First-principles data

crystal & space group & case & theory & remark & bulk modulus B0 [GPa] & experiment \\
\hline
Co2CuRu & C2/m, no. 12 & - & SevenNet-0 (machine-learned potential) & not the ground state & 180 & - \\
CuGaSeTe & I212121, no. 24 & - & SevenNet-l3i5+D3(BJ) (machine-learned potential) & - & 63 & - \\
Ni3Pd2RuSi3 & Amm2, no. 38 & - & SevenNet-l3i5 (machine-learned potential) & - & 200 & - \\
Cr3GaO & Pm-3m & - & DFT-PBEsol & - & 245 & - \\
diamond-structure Pb & Fd-3m & - & DFT (LDA) & - & 35 & Pb (Fm-3m): bulk modulus = 41 GPa (approximate value) \\
CaAu2ZrSn2 & R3m & - & SevenNet-l3i5 (machine-learned potential) & - & 67 & - \\
HgTe & F-43m, no. 216 & - & CHGNet 0.3.0 (machine-learned potential) & - & 25 & bulk modulus = 42.3 GPa (zincblende) \\
Co3Ni2Si10 & C2/m & - & PET-OMat-S (machine-learned potential) & - & 157 & - \\
Sn3CO8 & C2 & - & MACE-MPA-0 (machine-learned potential) & - & 98 & - \\
HfMg4O8Sn & P2/m, no. 10 & - & SevenNet-l3i5 (machine-learned potential) & - & 131 & - \\
PbS & Fm-3m & on the lattice of PbSe & DFT-PBEsol & - & 38 & unstrained PbS (Fm-3m): bulk modulus = 52.9 GPa \\
Mg5S4Se & R3m, no. 160 & - & PET-OMat-S (machine-learned potential) & - & 52 & - \\